DFT results

Compound & Symmetry & Case & observed & Functional & Remark & Maximum zone-center phonon frequency (no LO-TO splitting) [cm-1] \\
\hline
zinc-blende mercury selenide & - & -1.5% uniaxial strain along [111] & unstrained HgSe (F-43m): highest zone-centre phonon 133 cm⁻¹ (90 K, Raman scattering) & MACE-MPA-0 (machine-learned potential) & without LO-TO splitting & 107 \\
In$_{2}$ScLuN$_{4}$ & I4/mmm & at 8 GPa & - & PET-OMAD-S (machine-learned potential) & without LO-TO splitting & 528 \\